Calculated properties

| crystal | symmetry | system | method | remark | result | measured |
|---|---|---|---|---|---|---|
| tetragonal ordered Ge0.75Si0.25 | P-4m2 | - | r2SCAN | - | unit cell dimension a 3.967 Å; cell length c 5.606 Å; calculated density 4.630 g/cm3; mean NN distance 2.419 Å | - |
| monoclinic Cr3O8Sn | C2/m | P = 9 GPa | r2SCAN | - | magnetization M 0.50 μ_B/atom | - |
| trigonal AuBiSn2 | P-3m1 | - | WC | without LO-TO splitting | highest optical phonon frequency at Γ 134 cm-1 | - |
| cubic MnZn4 | Im-3m | - | SevenNet-0 (machine-learned potential) | not the ground state | θD from elastic constants 289.0 K | - |
| CsCl-type AgSc | - | - | PBEsol | - | unit cell dimension a 3.383 Å; calculated density 6.557 g/cm3; mean NN distance 2.929 Å | a = 3.412 Å (experimental lattice constant quoted from earlier work) |
| tetragonal Hg2Se2SnTe | I4/mmm | - | PBE | - | N(E) within ~0.2 eV of EF 0.288 states/eV per atom | - |
| cubic Li2O3 | Pn-3m | - | r2SCAN+D3(BJ) | - | V/N 8.5 Å^3/atom | - |
| ZnGa2Se4 | Ama2 | - | PBEsol | - | unit cell dimension a 7.781 Å; cell length b 7.770 Å; cell length c 10.89 Å; calculated density 5.251 g/cm3; mean NN distance 2.405 Å; shortest Se nearest-neighbour distance 2.366 Å | ZnGa2Se4 (defect chalcopyrite, I-4): density 5.21 g/cm³ (structure type marked uncertain) |